DFT results

Bi2CaTe4 (R-3m, rhombohedral); DFT-HSE06; calculated band gap Eg: 1.24 eV
SbAsSe3 (Pnma, orthorhombic); r²SCAN+rVV10; mass density: 5.58 g/cc; energy above the convex hull of competing phases: 14 meV/atom; cohesive energy (E_coh): 2.99 eV per atom
Fe4Zr4Si7 (I4/mmm, tetragonal); DFT-r2SCAN; maximum local magnetic moment: 1.73 μB; Js: 0.00 T; absolute spin polarisation at the Fermi level: 0.00 %; energetic preference for ferromagnetism over the lowest-lying alternative ordering: -44 meV per magnetic atom
monoclinic samarium oxymolybdate; DFT-r2SCAN; lattice contribution to the thermal conductivity along a at room temperature (Boltzmann transport, r2SCAN functional): 2.61 W m-1 K-1; component of the lattice thermal conductivity tensor along b at room temperature (DFT-r2SCAN, BTE): 2.36 W m-1 K-1; κL,c(300 K) from DFT (r2SCAN) + phonon BTE: 3.28 W m-1 K-1; κ-weighted median phonon MFP (r2SCAN, BTE, 300 K): 23.1 nm; κL (avg., isotopically pure, 300 K, r2SCAN-BTE): 2.78 W m-1 K-1; four-phonon scattering fraction for heat-carrying modes at room temperature from the Boltzmann transport equation with r2SCAN: 4.9 %
K2PdS2 (Immm), (001) surface; r²SCAN+rVV10; surface formation energy: 0.55 J/m2
ZnSnSbAs (Cc), (31-1) surface; r²SCAN+rVV10; surface formation energy: 0.70 J/m2
CuRbO (I4/mmm, tetragonal), (110) surface plane; r²SCAN+rVV10; ionization potential: 2.51 eV
Lu3AlO6 (Cmc21); r²SCAN+rVV10; atomic volume: 12.2 Å³/atom
WMgF6 (R-3, rhombohedral); DFT-r2SCAN; ΔEf: -3.08 eV per atom
Zr3AlC (Pm-3m); DFT-r2SCAN; Fermi velocity (RMS average): 4.65 10⁵ m/s; unscreened plasma frequency along a: 3.51 eV; b-axis plasma frequency: 3.51 eV; c-axis plasma frequency: 3.51 eV
Li2Ni3AlO6 (C2); Boltzmann equation in r²SCAN+U (remark: without scattering by spins); lattice thermal conductivity anisotropy κ_max/κ_min at room temperature (r2SCAN+U): 1.21; lowest directional κL at room temperature (r²SCAN+U): 9.28 W m-1 K-1; orientation-averaged phonon thermal conductivity at room temperature from r²SCAN+U Boltzmann transport calculations: 10.55 W m-1 K-1
Ca3Nb2O8 (I41/a), (112) surface; DFT-r2SCAN; surface formation energy: 0.94 J/m2
Ti2SrO5 (Pmmn, orthorhombic), temperature: 300; Boltzmann equation in the hybrid HSE06; average κL at room temperature (HSE06, BTE): 6.25 W m-1 K-1; phonon thermal conductivity κph in the direction where it is lowest, from the Boltzmann equation with HSE06 at room temperature: 4.03 W m-1 K-1; ratio of largest to smallest principal lattice thermal conductivity at room temperature from the phonon Boltzmann equation at the HSE06 level: 2.32; HSE06 mean relative line width of the phonon modes at room temperature from the Peierls-Boltzmann equation: 1.78 %; relative coherence contribution to the lattice thermal conductivity at room temperature (BTE, HSE06): 5.70 %
CoFe6Si (R-3m, rhombohedral), (10-11) surface plane; DFT-r2SCAN; surface formation energy: 2.39 J/m2
DyTlTe2 (R-3m, rhombohedral); DFT-r2SCAN; bulk modulus: 34 GPa
In2Ca3O6 (Pmc2_1, orthorhombic); DFT-HSE06; calculated band gap Eg: 3.81 eV
germanium(II) telluride (R3m, rhombohedral), temperature: 300; Boltzmann equation in PET-MAD, on a structure that the potential relaxed and DFT didn't; average lattice thermal conductivity at room temperature from the Boltzmann transport equation with a machine-learned potential: 4.41 W m-1 K-1; lattice thermal conductivity along the most conductive direction at room temperature from the Boltzmann transport equation with a machine-learned potential: 5.22 W m-1 K-1; lowest principal lattice thermal conductivity (LTC) at room temperature from a phonon BTE calculation with a machine learning potential (MLP): 2.80 W m-1 K-1; κL,max/κL,min at room temperature (MLIP, BTE): 1.86; directionally averaged lattice thermal conductivity κL of the isotopically pure crystal at room temperature from the phonon BTE with an ML potential: 4.57 W m-1 K-1; avg. phonon linewidth/frequency (300 K, BTE, ML potential): 1.33 % [experiment: GeTe (rhombohedral, R3m): thermal conductivity 8 W/(m K) (300 K, total, p-type with high carrier concentration)]
Sc2GeTe (R-3m), (10-14) surface; DFT-r2SCAN; surface formation energy: 0.66 J/m2
Co4Fe3Si (R-3m, rhombohedral); DFT-r2SCAN; width of the energy window where the principal components of Re ε differ in sign: 0.00 eV; C* (CIE L*C*h): 1; color coordinate L*: 77.8; a* (redness/greenness): -1; b* color value (+ yellow, − blue): 0.0; lowest principal plasma energy: 5.21 eV
Ti5Se8 (C2/m); r²SCAN+rVV10; shear modulus: 43 GPa; E-modulus: 106 GPa
Ga3Sr3N5 (P-1, triclinic); an optimally tuned hybrid (PBE-based); short-range HFX fraction αSR (tuned): 18.7 %; position variance ⟨r²⟩ − ⟨r⟩² of the tuning Wannier function: 1.97 Å²
GaBiTeO6 (P312, trigonal); DFT-PBEsol; magnetic moment: 0.00 μB per atom
chalcopyrite zinc tin diphosphide (I-42d, tetragonal); Boltzmann equation in r²SCAN; off-diagonal fraction κOD/κL at room temperature (BTE, r2SCAN): 0.45 %; κL anisotropy (max/min) at room temperature from the r²SCAN phonon BTE: 1.02; smallest eigenvalue of the κL tensor at room temperature (r2SCAN-BTE): 37.97 W m-1 K-1; average phonon linewidth-to-frequency ratio at room temperature from the Boltzmann transport equation with r2SCAN: 0.36 %; lattice thermal conductivity (κxx + κyy + κzz)/3 at room temperature (r2SCAN, BTE): 38.28 W m-1 K-1 [experiment: thermal conductivity 4.2 W/(m K) (polycrystal, 300 K, flash thermal diffusivity)]
Ba4In2O7 (P21/c); DFT-r2SCAN; calculated band gap Eg: 2.85 eV